Computed values

crystal  space group  system  method  result  observed
NbTa2Te6  C2/m, no. 12  -  r2SCAN+D4  exfoliation energy (E_exf) 21.91 meV Å⁻²  -
hexagonal perovskite Ba3Ir2MgO9(11-20) surface  -  -  DFT (r2SCAN)  ΔE_H* (r2SCAN) -1.33 eV  -
Cu2LaMg4(110) surface  P4_2/mnm, no. 136  -  DFT (r2SCAN)  work function 3.39 eV  -
CuO6Sr2Te  I4/m, no. 87  -  r2SCAN+U+rVV10  average volume per atom 12.4 Å^3/atom  volume = 12.49 Å³/atom (diffraction)
In2(CN2)3  R-3c  -  r2SCAN+rVV10  average volume per atom 13.9 Å^3/atom  -
B53Y27Zn  P-6m2, no. 187  -  DFT (r2SCAN)  net magnetization 0.00 μB per atom  -
NiSY2(010) surface  Cmcm, no. 63  no spin  DFT (r2SCAN)  surface energy 0.68 J/m²  -
Cu7GeZn4  P-1, no. 2  H interstitial defect (H_{i})  DFT (r2SCAN)  binding energy of an extra hydrogen atom to the host lattice -0.70 eV; effective volume of one added hydrogen atom 4.3 Å^3; change in total magnetic moment of the cell on adding one H atom 0.00 Bohr magnetons  -
Ba3O8Ti3  C2/m, no. 12  -  r2SCAN+rVV10  shear modulus 92 GPa; E-modulus 229 GPa  -
Ba3Fe3Ge2O14Ta  P321, no. 150  -  hybrid DFT (HSE06)  theoretical band-gap energy 4.14 eV  -
cadmoselite (CdSe)  -  N interstitial defect (N_{i})  r2SCAN, against HSE06's band edges  position of the defect's donor level below E_CBM 0.61 eV; acceptor level position above Ev 1.52 eV; depth of the defect's deepest level from the nearer band edge 0.61 eV  -
CuRhSr2  R3m, no. 160  -  r2SCAN+rVV10  bulk modulus B 29 GPa  -